DFT results

Compound  Symmetry  Case  Method  Remark  Result  lab value
monoclinic Pd3Ni5Si2Ge6  Pm  -  optB86b-vdW  doubtful: it includes the strain energy of another functional's geometry  ΔHf -0.37 eV/atom  -
tetragonal V2Ta  I41/amd  Hf at the vanadium position (Hf_{V}), 25% Hf-doped, under -1.5% (001) epitaxial strain  revPBE  doubtful: the average over energy may be far from the value at the Fermi level itself, and can even change the other way  DOS within ~0.4 eV of EF 1.130 states/eV per atom  -
Sn2Ge2Te5Se3  -  sheet  LDA  doubtful: it includes the strain energy of another functional's geometry  ΔHf 0.02 eV/atom  -
(010)-oriented orthorhombic TiHfN surface  Cmmm  thickness t = 7.5 Å  r2SCAN  -  E_surf 2.77 J/m2  -
B11 ZrAg  P4/nmm  (100) surface, 8.6 Å film  PBEsol  -  average nearest-neighbor distance ⟨dNN⟩ 2.858 Å; slab thickness between the outermost nuclei 6.843 Å; smallest interatomic separation 2.827 Å  -
PdNiSi2  Pmn21  (100) surface, 6.8 Å film  PBE  -  DOS within ~0.2 eV of EF 0.384 states/eV per atom  -
cubic ZnHg3Te4  P-43m  I at the Te position (I_{Te}), 1 of 16 replaced  PET-MAD-S 1.6 (machine-learned potential)  -  energy of substitution -0.35 eV  -
(11-20)-oriented rhombohedral SnPbSTe surface  R3m  thickness t = 8.6 Å  SCAN  -  computed band gap 1.00 eV  -
monoclinic Zr3Hf3N4O6  Cm  -  PBE+U  -  computed width of the largest electronic gap close to EF 2.846 eV; computed highest occupied to lowest unoccupied eigenvalue gap 2.846 eV  -
tetragonal InKTe2  I4/mcm  -  PBE+D3(BJ)  -  V/N 33.5 Å³ per atom  volume 33.78 Å³/atom (296 K, diffraction)
orthorhombic Pt2MoSi3  Pmc21  Zn at the Si position (Zn_{Si}) (next to 1 Mo, 5 Pt and 2 Si), 1 of 12 replaced  PBEsol  -  DOS within ~0.4 eV of EF 0.216 states/eV per atom  -
wurtzite SnC  -  -  PBE+D3  doubtful: it includes the strain energy of another functional's geometry  ΔHf 0.75 eV/atom  -
(11-20)-oriented 2H-AlN surface  -  thickness t = 11.0 Å  PBE  -  average nearest-neighbor distance ⟨dNN⟩ 1.866 Å; slab thickness between the outermost nuclei 9.401 Å; smallest interatomic separation 1.802 Å  -
monoclinic Ni2CoFeB4  Pm  Mn at the Fe position (Mn_{Fe}), 1 of 4 replaced  r2SCAN  -  energy of substitution -0.16 eV  -
trigonal SnGeSi  P3m1  -  optB88-vdW  -  computed highest occupied to lowest unoccupied eigenvalue gap 0.000 eV  -
(010)-oriented orthorhombic WTa surface  Cmmm  thickness t = 9.1 Å  EAM (force field)  -  E_surf 2.26 J/m2  -
tetragonal NbSiAs  P4/nmm  Ge at the Si position (Ge_{Si}), 1 of 8 replaced  r2SCAN  -  unit-cell parameter a 3.512 Å; unit-cell edge length c 7.920 Å; doped-site bond distance d_avg, averaged over the 8 nearest neighbours 2.600 Å; relative change in mean atomic volume 0.609 %  -
Cs2ClBr  R-3m  Se substituting for Br, 1 in 7  MACE-MPA-0 (machine-learned potential)  -  energy of substitution 2.26 eV  -
monoclinic Zn2Hg3SeTe4  Cm  -  r2SCAN  -  V/N 31.3 Å³ per atom  -
(101)-oriented tetragonal CuO surface  P42/mmc  thickness t = 10.2 Å  PBEsol  doubtful: it includes the strain energy of another functional's geometry  E_surf 0.78 J/m2  -
SnGeSb4Te8  C2/m  sheet, 2 layers  HSEsol  -  computed Eg^dir 0.562 eV  -
As4Se3S3  -  sheet  WC  doubtful  conduction band minimum below the vacuum level 3.69 eV  -
Li5TiP3  P-1  neutral Li-on-Ti antisite, 36-atom cell  PBEsol  doubtful  net spin magnetisation per cell 0.080 μ_B; largest local magnetic moment (spin contribution) 0.032 μ_B  -
monoclinic Mg2Cs2Br3I3  Pm  Te at the I position (Te_{I}) (site 1 of 3), with 16.7% tellurium  PBEsol  -  unit-cell parameter a 7.879 Å; lattice constant b 6.780 Å; unit-cell edge length c 7.882 Å; doped-site bond distance d_avg, averaged over the 2 nearest neighbours 2.872 Å; relative change in mean atomic volume -1.405 %  -